First-principles data

MgBeCd4Se2Te4 (space group C2) by optB88-vdW -> hole mass (harmonic mean over directions) 0.225 m_e
AgAuS2 (space group C2/m), +2% uniaxial strain along [100] by HSE06+D3(BJ) -> lowest optical phonon at the zone centre (negative if imaginary) 38.21 cm⁻¹
Ba3In2O6 (space group I4/mmm) by PET-MAD-S 1.6 (machine-learned potential) -> volume 17.4 Å³ per atom [measured: volume = 17.29 Å³/atom (diffraction)]
TaSiGe (space group P3212) by AM05 -> calculated band gap 0.00 eV [measured: TaSiGe (phase not stated): band gap = 0 eV (metallic, no gap)]
Na3TaS2Se2 (space group Fmm2) by DFT-PBEsol -> transverse speed of sound in a polycrystal 1.460 km/s, elastic Debye temperature 169.3 K
Na2HOCl (space group P4mm) by r²SCAN+D3(BJ) -> lowest optical phonon at the zone centre (negative if imaginary) 89.65 cm⁻¹
MgNiCuZn (space group F-43m), at 2.5 GPa by TM -> density of states within about 0.2 eV of the Fermi level 0.410 states/eV per atom, mean Fermi velocity 7.883 10⁵ m/s
TiVRu2N2 (space group Imm2) by DFT-HSE06 -> density of states within about 0.2 eV of the Fermi level 0.386 states/eV per atom
Hf6Nb2VIn3 (space group Cmmm) by optPBE-vdW -> volume 20.8 Å³ per atom
Y4Zr4PbSb3 (space group I4mm) by DFT-PBEsol -> volume 24.9 Å³ per atom
Cu4TiTe4 (space group I-42m) by DFT-r2SCAN -> static permittivity 12.7
ordered Mg0.2Cd0.8S (space group R3m), -2.4% biaxial strain in the (11-20) plane by DFT-HSE06 -> calculated band gap 2.34 eV
La3Fe6Si2Ge (space group C2/m) by DFT-HSE06 (remark: doubtful) -> energy of mixing from LaFe2Si and LaFe2Ge in the R-3m structure -0.259 meV/atom
BaCoCu2O4 (space group P4/mmm) by DFT-HSE06 (remark: doubtful: the cells may be in different spin or electronic states, so their differences needn't come from the stated change) -> net moment 0.38 μB per atom
PbBiF5 (space group C2/c) by DFT-PBEsol -> elastic Debye temperature 195.9 K
MgPbP2O8 (space group C2/m) by DFT-PBEsol (remark: without LO-TO splitting) -> top optical phonon 1204 cm⁻¹